DFT results

Task: estimate the PBE result for a neutral aluminum vacancy (V_Al) in trigonal AlScInN3 (P3m1, #156) (24-atom supercell, referenced to the pure elements).
Answer: formation energy 7.04 eV

Q: What does LDA give for a 2D sheet of C (carbon)?
A: The workfunction is 4.49 eV.

Task: estimate the PBE0@PBE result for a (10-10)-oriented CsNiCl3-type caesium cadmium bromide surface (6.6-Å-thick slab).
Answer: conduction band minimum below the vacuum level 1.83 eV

Task: estimate the PBE result for sulfur on the nitrogen site (S_N) (site 2 of 3) in orthorhombic ordered Sc0.75In0.25N (Fmmm, #69) (1 in every 16 substituted).
Answer: substitution energy 1.22 eV

Task: estimate the PBE result for neutral interstitial nitrogen (N_i) in tetragonal Fe2CoAl (P4/mmm, #123) (32-atom simulation cell).
Answer: near-Fermi-level density of states (DOS, window half-width ≈ 0.4 eV) 0.892 states/eV per atom, spin polarisation of the electronic states near the Fermi level -52.65 %, total spin magnetic moment of the cell 42.85 Bohr magnetons and largest local magnetic moment (spin contribution) 2.410 Bohr magnetons

Task: estimate the PBEsol+D3(BJ) result for a sheet of Sb2Te3 (R-3m) (2 layers).
Answer: ionization energy 4.53 eV

Task: estimate the PBE result for WC-type vanadium mononitride (P-6m2, #187) (remark: doubtful).
Answer: near-Fermi-level density of states (DOS, window half-width ≈ 0.2 eV) 0.153 states/eV per atom

Task: estimate the PBE result for a (11-20)-oriented trigonal Zn4SSe2Te surface (P3m1, #156) (8.2-Å-thick slab).
Answer: γ_surf 0.19 J m⁻²

Task: estimate the PET-OMat-S (machine-learned potential) result for cubic V6CoNi (Pm-3, #200).
Answer: V/N 12.6 Å³/atom

Task: estimate the PBE result for monoclinic ScAlO3 (scandium orthoaluminate) (Cm, #8).
Answer: Al–neighbour distance averaged over the 4 closest atoms 1.884 Å

Q: What does PBE give for a (11-20)-oriented rhombohedral InGa4P3As2 surface (R3m, #160) (6.0-Å-thick slab)?
A: The ionization energy is 5.23 eV.

Q: What does r2SCAN give for a (010)-oriented monoclinic ordered Al0.75In0.25N surface (Cm, #8) (6.4-Å-thick slab)?
A: The ionization energy is 5.71 eV.

Q: What does r2SCAN give for Bi substituting for Ge (next to 1 C) in Ge3Si2C (Cm) (1 in 18)?
A: The near-Fermi-level density of states (DOS, window half-width ≈ 0.4 eV) is 0.108 states/eV per atom.

Task: estimate the PBE result for a slab cut parallel to the (11-20) plane of Ni2AsI (≈8-Å-thick layer with the outermost I substituted by Cl, indices in the ordered crystal's lattice basis).
Answer: workfunction 5.23 eV

Q: What does r2SCAN give for cubic ordered PbTe0.75Se0.25 (Pm-3m, #221) (remark: doubtful: the cell and its end members may not have kept one structure)?
A: The mixing energy relative to PbTe and PbSe in the Fm-3m structure is 24.52 meV per atom.

Q: What does LDA give for a 2D sheet of SiSSe?
A: The directionally averaged hole effective mass (harmonic mean) is 0.389 m0.

Task: estimate the PBEsol result for a (010)-oriented monoclinic TaVF surface (Cm, #8) (4.6-Å-thick slab).
Answer: calculated band gap E_g 0.00 eV

Task: estimate the PBE result for t-hafnium dioxide.
Answer: V/N 11.2 Å³/atom
In the lab, HfO2 (P21/c) shows a volume of 11.53 Å³/atom (diffraction).

Task: estimate the PBEsol result for a (111)-oriented L12 Fe3Pt surface (6.5-Å-thick slab) (remark: doubtful: it includes the strain energy of another functional's geometry).
Answer: γ_surf 2.28 J m⁻²

Q: What does PBE+D3(BJ) give for a (010)-oriented orthorhombic InGaAlP3 surface (Imm2, #44) (5.9-Å-thick slab)?
A: The calculated direct band gap is 0.790 eV.

Q: What does HSE06 give for oxygen on the fluorine site (O_F) (2-fold site) in monoclinic Y4As3F3 (P2/m, #10) (16.7% O-doped)?
A: The calculated max. energy gap near E_F is 0.557 eV and the calculated electronic gap between occupied and empty levels is 0.000 eV.

Task: estimate the MACE-MPA-0 (machine-learned potential) result for titanium on the hafnium site (Ti_Hf) in trigonal HfMoCN (P3m1, #156) (1 in every 9 substituted).
Answer: substitution energy -0.06 eV

Task: estimate the PBE result for tetragonal CsTlI2Br (P4/mmm, #123) (remark: doubtful: the cell and its end members may not have kept one structure).
Answer: mixing energy relative to CsTlBr3 and CsTlI3 in the Pm-3m structure 2.824 meV per atom

Q: What does PET-OMat-S (machine-learned potential) give for manganese on the cadmium site (Mn_Cd) (next to 4 S) in orthorhombic ordered CdS0.75Se0.25 (Pmm2, #25) (1 in every 16 substituted)?
A: The substitution energy is 0.19 eV.